Crystal & Space group & System & Method & Remark & Result & experiment \\
\hline
ordered Ba1.5Sr0.5FeO3 & #5 & - & DFT (PBEsol) & - & V/N 16.0 Å³/atom & - \\
RuCo3Ag & #160 & - & BEEF-vdW & - & density of states within about 0.2 eV of the Fermi energy 1.237 states/eV per atom; electron spin polarization in an energy window around EF -33.04 %; max. atomic spin moment ms 1.757 μB & - \\
Cu3SbS4 & #38 & Ima2 order & BLYP & doubtful: it includes the strain energy of another functional's geometry & E_form -0.16 eV/atom & Cu3SbS4 (I-42m): formation enthalpy = -248 kJ/mol (powder, 298 K, EMF) \\
BeO & #136 & +3% biaxial strain in the (100) plane & r2SCAN meta-GGA & - & V/N 7.4 Å³/atom & unstrained BeO (P42/mnm): volume = 6.97 Å³/atom (diffraction) \\
C16H6F4N2O2 & #14 & at 4 GPa & HISS & - & computed bandgap 1.83 eV & - \\
Pd6FeAl2 & #69 & - & DFT (PBEsol) & - & computed bandgap 0.00 eV & - \\
antiperovskite Sr3GeO & #62 & -1.2% uniaxial strain along [010] & r2SCAN meta-GGA & - & strain energy per atom 1.118 meV per atom; tension-positive uniaxial stress -1.100 GPa & - \\
C15 TaV2 & #227 & - & SCAN & doubtful: it includes the strain energy of another functional's geometry & E_form -0.10 eV/atom & - \\